r2SCAN+rVV10 predicts that the lead gold chloride PbAu2Cl8 (space group No. 97) has a hole effective mass mh* in the (001) plane of 3.1 m0 and a hole effective mass along [001] of 3.8 m0.

r2SCAN+rVV10 gives the barium silver arsenide BaAgAs (space group No. 187) a Pugh's ratio B/G of 1.69, a speed of longitudinal sound waves of 3.85 km s⁻¹, a transverse speed of sound of 2.21 km s⁻¹, an average speed of sound of 2.46 km s⁻¹, a Debye temperature TD of 243 K and a minimum lattice thermal conductivity of 0.51 W/m·K.

r2SCAN gives Rh3In3Sn intermetallic (space group No. 166) a Rh 4d partial density of states at the Fermi level per eV per Rh atom of 0.56, an In 5s partial density of states at the Fermi level per eV per In atom of 0.037, an In 5p partial density of states at the Fermi level per eV per In atom of 0.26, a Sn 5s partial density of states at the Fermi level per eV per Sn atom of 0.059 and a Sn 5p partial density of states at the Fermi level per eV per Sn atom of 0.34.

r2SCAN gives Sr4Cu2Fe3O8Se2 (space group No. 139) a fractional change in magnetic moment per fractional change in volume of 0.26 and a bulk modulus of elasticity of 83.2 GPa.

r2SCAN predicts that ordered Co3Ge0.5Si0.5 (space group No. 123) has a Co 3d partial density of states at the Fermi level per eV per Co atom of 0.49, a Ge 4s partial density of states at the Fermi level per eV per Ge atom of 0.036, a Ge 4p partial density of states at the Fermi level per eV per Ge atom of 0.21 and a Si 3p partial density of states at the Fermi level per eV per Si atom of 0.20.

r2SCAN predicts that SrIrAl2 intermetallic (space group No. 160) has a mean Bader charge on strontium atoms of 1.37 e, a mean Bader charge on iridium atoms of -4.33 e and a mean Bader charge on aluminum atoms of 1.48 e.

r2SCAN gives Sr3PdAu2 (space group Cmmm) a CIE 1976 lightness of 76, an a* of 1, a b* of 7 and a chroma C* of 7.

r2SCAN+rVV10 gives the barium yttrium sulfide BaY2S4 (space group No. 63) a Pugh's ratio B/G of 1.95, a speed of longitudinal sound waves of 5.24 km s⁻¹, a transverse speed of sound of 2.89 km s⁻¹, an average speed of sound of 3.22 km s⁻¹, a Debye temperature TD of 325 K and a minimum lattice thermal conductivity of 0.70 W/m·K.

r2SCAN predicts that the praseodymium promethium samarium nitride PrPm3Sm2N6 (space group No. 12) has a shortest Pm–N distance of 2.52 Å, a shortest Sm–N distance of 2.54 Å and a shortest Pr–N distance of 2.58 Å.

r2SCAN gives CaPd3Sb (space group Imma) an average Bader volume per Ca atom of 13.6 Å^3, an average Bader volume per Pd atom of 20.6 Å^3 and an average Bader volume per Sb atom of 23.7 Å^3.

r2SCAN predicts that Ba4MgAu intermetallic (space group No. 2) has a shortest Ba–Au distance of 3.26 Å and a shortest Ba–Mg distance of 3.69 Å.

r2SCAN predicts that Sc6Fe2Sn intermetallic (space group No. 71) has a worst-axis resistivity scaling figure of merit ρ0 × λ of 62.7 ×10⁻¹⁶ Ω m² and a spin polarization P of the electric current of 5 %.

r2SCAN predicts that the calcium gallium germanide Ca2Ga5Ge (space group No. 63) has a C_abs/V of a small sphere in water (400–700 nm) of 10 μm²/μm³ and a C_abs/V of a small sphere in water (700–1350 nm) of 4.3 μm²/μm³.

r2SCAN+rVV10 predicts that Ag3ReI2Cl6 (space group C2/m) has a Fermi-level DOS including spin-orbit effects of 0.35 per eV per atom.

r2SCAN predicts that NbMoGa intermetallic (space group No. 107) has a shortest Nb–Mo distance of 2.75 Å and a shortest Mo–Ga distance of 2.77 Å.

r2SCAN+rVV10 shifted to the HSE06 gap predicts that K2PuI4Cl2 (space group No. 12) has a static refractive index n(0) of 2.03, an ε∞ of 4.14, a n(589 nm) of 2.27, an optical birefringence (λ → ∞) of 0.197, a refractive-index anisotropy at 589 nm of 0.479 and an energy at which direct absorption first reaches 1 per micrometre of 1.70 eV.

HSE06 predicts that MgScInCl6 (space group P-31c) has a calculated bandgap energy of 3.60 eV.

r2SCAN with spin–orbit coupling gives In2(BF4)F (space group No. 8) a valence-band spin splitting of 7 meV, an energy separation of the spin-split conduction bands of 2 meV and a conduction-band spin-splitting coefficient α of 0.35 eV Å.

r2SCAN gives Hf3Zr2Rh2 intermetallic (space group No. 12) a ħω_p (intraband, unscreened) of 2.99 eV, a minimum unscreened plasma energy over polarizations of 2.44 eV, a lowest plasmon energy of 14.82 eV, a LSPR quality factor −ε′/ε″ (λ = 633 nm) of 0.04, a solar absorptance αs (opaque) of 41 % and a VLT (10 nm film) of 23 %.

r2SCAN+rVV10 predicts that RbAuCl4 (space group C2/c) has an E(VB) − E(VB−1) of 0.00 eV.

Experiment gives V3AsN (Cmcm) a Debye temperature of 364 K (polycrystal, calorimetric, T^3 term of low-temperature heat capacity). r2SCAN gives V3AsN (space group No. 63) (remark: metallic, and in good metals electrons carry most of the heat) a Pugh's ratio B/G of 1.97, a speed of longitudinal sound waves of 6.34 km s⁻¹, a transverse speed of sound of 3.49 km s⁻¹, an average speed of sound of 3.89 km s⁻¹, a Debye temperature TD of 504 K and a minimum lattice thermal conductivity of 1.4 W/m·K.

r2SCAN gives InCrO4F (space group No. 12) a b-axis electron effective mass of 1.9 m0, an effective mass of electrons normal to the (100) plane of 5.3 m0 and an electron effective mass along the c axis of 10 m0.

r2SCAN gives TaWIr2 intermetallic (space group No. 47) a ħω_p (intraband, unscreened) of 7.36 eV, a minimum unscreened plasma energy over polarizations of 7.19 eV, a lowest plasmon energy of 14.30 eV, a solar absorptance αs (opaque) of 39 %, a VLT (10 nm film) of 16 % and a width of the hyperbolic region of 0.00 eV.

r2SCAN+U gives the gallium vanadium oxide GaVO3 (space group No. 63) an average Bader volume per Ga atom of 8.2 Å^3, an average Bader volume per V atom of 8.1 Å^3 and an average Bader volume per O atom of 11.4 Å^3.